Computed values

Compound  Symmetry  Case  Functional  Remark  net magnetization [μB per atom]  experiment
intermetallic CoPt4Ni  P4/mmm  uniaxial [100] strain of +2.25%, laterally clamped  LDA  -  0.62  -
stannite-type Cu2MnSnS4  -  -  r2SCAN+rVV10  -  0.62  saturation moment per atom = 0.5875 μB (in a saturating field, 1.4 K, vibrating-sample magnetometry)
cobalt silicide Co4Si  I4/m  -1.5% strain applied along the [001] axis  WC  -  0.90  -
intermetallic RuPtCoNi5  P4/mmm  -  r2SCAN  -  1.05  -
NiO  Fm-3m  -  r2SCAN  not the ground state  1.00  -
L12 TiCo3  -  +1.2% (110) biaxial strain  r2SCAN  doubtful  0.70  -
intermetallic FePt2Ni  P4/mmm  -  r2SCAN+rVV10  -  1.28  -
PdMn7  Fm-3m  -1% biaxial strain in the (001) plane  r2SCAN  doubtful: the cells may be in different spin or electronic states, so their differences needn't come from the stated change  3.45  -
intermetallic CrRh2Pt  C2/m  -  PBEsol  -  0.41  -
vanadium selenide VSe2  R-3m  -  rVV10+SOC  -  0.25  -
nickel gallium sulfide NiGa2S4  C2/m  -  LDA  -  0.00  -
Hf2TiMnAl3  P6mm  -  optB86b-vdW  -  0.16  -
rubidium nickel bismuth fluoride RbNiBiF6  P3  -  optPBE-vdW  -  0.22  -
Ni4SnSiO8  F-43m  -  LDA+U  -  0.57  -
ordered EuSe0.25Te0.75  R-3m  -  HSE06  -  3.50  -
intermetallic MnRh  Pm-3m  +0.8% (110) biaxial strain  PBEsol+SOC  -  2.04  -
intermetallic MnFe2Co3  P4/mmm  -  HSE06  -  2.38  -
NiP2O6  C2/m  -  PBEsol+U  -  0.22  -
intermetallic FeAu5  Cmmm  cell parameters taken from PdAu5  WC  -  0.54  -
intermetallic Hf2FeCoAl8  I4/mmm  -  MS0  -  0.10  -
1T-VS2  P-3m1  +2.4% uniaxial strain along [11-20]  LDA  -  0.00  -
intermetallic MnNi2Pt9  P-3m1  -  HSE06  -  0.82  -
intermetallic CoPt  R-3m  cell parameters taken from RhPt  optB86b-vdW  -  1.04  unstrained CoPt (tetragonal, P4/mmm): saturation moment per atom = 1.18 μB
intermetallic Ni3Cu  P4/mmm  -  PBEsol  -  0.40  -
intermetallic TaMnRh2  P4/mmm  -  PBEsol  -  0.54  -
intermetallic Nb2V2Au3  P3m1  -  mTASK  not the ground state; doubtful  0.56  -
yttrium manganese ruthenium silicide Y2MnRu3Si4  C222  -  PBEsol  doubtful: it relaxed to a cell whose proportions differ from the given one's by over 8%  0.20  -
intermetallic YTiInGa  F-43m  cell parameters taken from YScInGa  PBEsol+SOC  -  0.32  -
SrRuO3  I4/mcm  -2% uniaxial strain along [001]  PBEsol  -  0.27  unstrained SrRuO3 (orthorhombic distorted perovskite (GdFeO3 type), Pnma): saturation moment per atom = 0.28 μB (high-field magnetization)
Cu2SiO4  I-42d  -  rMS-RPBEl  -  0.29  -
CoPt4Zn  P4/mmm  -  PBEsol+SOC  -  0.43  -
copper nickel oxide CuNiO2  C2/m  +1% (001) biaxial strain  PBEsol  -  0.25  -